{"formula": "BCl₂KO₃Zn₂", "sg": "R32, #155", "case": "ε_biax = -1.6% in the (0001) plane", "xc": "PBEsol", "strain energy Es [meV/atom]": 3.823, "⟨σ∥⟩ (tension positive) [GPa]": -1.753}
{"formula": "Pd", "sg": "Fm3̄m, #225", "xc": "MACE-MPA-0 (machine-learned potential)", "modulus of rigidity (Hill average) [GPa]": 46.29, "Hill Young's modulus EH [GPa]": 125.1, "stiffness matrix element C11 [GPa]": 170.7, "stiffness matrix element C12 [GPa]": 125.5, "stiffness matrix element C44 [GPa]": 74.48, "measured": "shear modulus = 43.6 GPa (fcc), Young's modulus = 117 GPa (99.5% purity), C11 = 222.13 GPa (single crystal, 293 K, ultrasonic), C12 = 176.1 GPa (0 K, low-temperature limit), C44 = 71.7 GPa (single crystal, 300 K, adiabatic)"}
{"formula": "ScAlP2", "sg": "P3m1", "case": "at 4 GPa", "xc": "HSEsol", "theoretical smallest valence-to-conduction band gap at the same k-point [eV]": 2.597}
{"formula": "ordered Cd₀.₅Zn₀.₅S", "sg": "P3m1, #156", "xc": "rSCAN", "theoretical bandgap [eV]": 1.76}
{"formula": "Mg2Cd6S3Se5", "sg": "Cm", "case": "-2% biaxial strain in the (001) plane", "xc": "r2SCAN", "volume [Å³/atom]": 26.4}
{"formula": "Al₃In₃N₄Sb₂", "sg": "P3m1, #156", "xc": "r2SCAN", "density of states within about 0.4 eV of the Fermi energy [states/eV per atom]": 0.194}
{"formula": "PbSnBr4", "sg": "R-3m", "xc": "LDA", "effective mass of electrons [m0]": 0.38}
{"formula": "CGe₅Si₄Sn₂", "sg": "Cm, #8", "xc": "MS2", "remark": "doubtful: it includes the strain energy of another functional's geometry", "ΔEf [eV/atom]": 0.28}
{"formula": "AlSc2N3", "sg": "Immm", "case": "+0.5% uniaxial strain along [001]", "xc": "PBE", "theoretical smallest valence-to-conduction band gap at the same k-point [eV]": 1.615}
{"formula": "BiInSe₂Te", "case": "sheet, biaxial strain ε∥ = -1%", "xc": "PBE0@PBE", "theoretical bandgap [eV]": 2.00}
{"formula": "Ga₃N₄Sb", "sg": "P4̄3m, #215", "xc": "r2SCAN", "density of states within about 0.2 eV of the Fermi energy [states/eV per atom]": 0.232}
{"formula": "La₃O₆Sc", "sg": "R3, #146", "xc": "PBEsol", "lattice parameter a [Å]": 5.946, "lattice constant c [Å]": 16.81, "crystal density [g/cm3]": 5.397, "average nearest-neighbour interatomic distance [Å]": 2.219, "shortest center-to-vertex distance in the La coordination polyhedron [Å]": 2.319, "longest La bond length in the first coordination shell [Å]": 2.562}
{"formula": "CrNbO₆SnSr", "sg": "F4̄3m, #216", "xc": "PBE+U", "remark": "not the ground state", "largest single-site spin moment (m_max) [Bohr magnetons]": 2.798}
{"formula": "HfO2", "sg": "Pca21", "case": "-3.6% biaxial strain in the (001) plane", "xc": "PBEsol", "strain energy Es [meV/atom]": 45.72, "⟨σ∥⟩ (tension positive) [GPa]": -19.72}
{"formula": "rock-salt NTi", "sg": "Fm3̄m, #225", "xc": "CHGNet 0.3.0 (machine-learned potential)", "modulus of rigidity (Hill average) [GPa]": 73.66, "Hill Young's modulus EH [GPa]": 201.4, "stiffness matrix element C11 [GPa]": 389.9, "stiffness matrix element C12 [GPa]": 182.8, "stiffness matrix element C44 [GPa]": 58.50, "Poisson's ratio νH in the Hill approximation": 0.367, "measured": "shear modulus = 210 GPa (polycrystal, 298 K), Young's modulus = 450 GPa (298 K), C11 = 625 GPa (cubic), C12 = 165 GPa (cubic), C44 = 163 GPa (cubic), Poisson's ratio = 0.19 (polycrystal, 298 K)"}
{"formula": "CaMgSi", "sg": "Pnma, #62", "case": "+2.4% uniaxial deformation along [001], cell otherwise fixed", "xc": "HSE06", "remark": "doubtful: the step to a band edge, which was taken from another method's bands, may not hold here", "theoretical smallest valence-to-conduction band gap at the same k-point [eV]": 0.440, "measured": "unstrained CaMgSi (Pnma): band gap = 0.26 eV (photoemission)"}
{"formula": "rock-salt HfN", "sg": "Fm-3m", "xc": "LDA", "density of states within about 0.2 eV of the Fermi energy [states/eV per atom]": 0.298, "average Fermi velocity [10⁵ m/s]": 11.14}
{"formula": "AuBiS₂", "sg": "P3m1, #156", "case": "pressure: 6 GPa", "xc": "PBE", "density of states within about 0.2 eV of the Fermi energy [states/eV per atom]": 0.291, "average Fermi velocity [10⁵ m/s]": 4.347}
{"formula": "F₂SSn", "sg": "P4/mmm, #123", "xc": "PBEsol", "stiffness matrix element C13 [GPa]": 1.08, "stiffness matrix element C33 [GPa]": 165.3, "stiffness matrix element C44 [GPa]": 19.17, "Poisson's ratio νH in the Hill approximation": 0.270, "longitudinal sound velocity vl (polycrystalline) [km s⁻¹]": 5.282, "vt (polycrystal) [km s⁻¹]": 2.967}
{"formula": "LuO₆RbTi₂", "sg": "Amm2, #38", "xc": "r2SCAN", "volume [Å³/atom]": 12.1}
{"formula": "dolomite (C₂CaMgO₆)", "xc": "PBE0@PBE", "theoretical bandgap [eV]": 8.06}
{"formula": "ordered NiP₀.₅As₀.₅", "sg": "Amm2, #38", "case": "+4.5% uniaxial deformation along [010], cell otherwise fixed", "xc": "PET-OMat-S (machine-learned potential)", "strain energy Es [meV/atom]": 16.88, "stress along the uniaxial loading direction (positive for tension) [GPa]": 8.665}
{"formula": "GeLi₈O₆", "sg": "R3̄, #148", "xc": "SevenNet-0+D3(BJ) (machine-learned potential)", "stiffness matrix element C44 [GPa]": 79.94, "Poisson's ratio νH in the Hill approximation": 0.264, "longitudinal sound velocity vl (polycrystalline) [km s⁻¹]": 7.895, "vt (polycrystal) [km s⁻¹]": 4.474, "Debye characteristic temperature from elastic data [K]": 742.5}
{"formula": "ordered NiGe₀.₂₅Si₀.₇₅", "sg": "P2₁, #4", "xc": "PBEsol", "shortest center-to-vertex distance in the Si coordination polyhedron [Å]": 2.256, "longest Si bond length in the first coordination shell [Å]": 2.723}
{"formula": "BaO₆SrTi₂", "sg": "P4/mmm, #123", "case": "ε_biax = +3.6% in the (110) plane", "xc": "LDA", "theoretical smallest valence-to-conduction band gap at the same k-point [eV]": 1.675, "measured": "BaO6SrTi2 (alloy, Pm-3m): smallest direct gap = 3.96 eV (film, optical transmittance)"}
{"formula": "AlBiFe₂O₆", "sg": "C2/m, #12", "xc": "PBEsol", "remark": "not the ground state", "magnetic moment per atom [μB per atom]": 0.43}
{"formula": "TaW2Mo3N6", "sg": "P3m1", "case": "+0.75% biaxial strain in the (11-20) plane", "xc": "PBE", "density of states within about 0.4 eV of the Fermi energy [states/eV per atom]": 0.703, "strain energy Es [meV/atom]": 1.583, "⟨σ∥⟩ (tension positive) [GPa]": 2.765}
{"formula": "SnSiGe2", "sg": "P-4m2", "case": "+2% biaxial strain in the (001) plane", "xc": "PET-MAD-S 1.6 (machine-learned potential)", "volume [Å³/atom]": 25.4}
{"formula": "Al₂CaO₆Zr", "sg": "R32, #155", "xc": "SevenNet-l3i5 (machine-learned potential)", "ΔEf [eV/atom]": -3.03}
{"formula": "ordered NiAs₀.₅Sb₀.₅", "sg": "P6̄m2, #187", "case": "pressure: 2 GPa", "xc": "PBEsol", "density of states within about 0.2 eV of the Fermi energy [states/eV per atom]": 0.550, "average Fermi velocity [10⁵ m/s]": 5.675}
{"formula": "C₅PbSi₄", "sg": "R3m, #160", "case": "-0.5% [0001] uniaxial strain", "xc": "PBE", "avg. transverse strain εT [%]": 0.066}
{"formula": "Ga4InN5", "sg": "R-3m", "case": "-0.5% biaxial strain in the (0001) plane", "xc": "PET-OMat-S (machine-learned potential)", "strain energy Es [meV/atom]": 0.748, "⟨σ∥⟩ (tension positive) [GPa]": -2.359}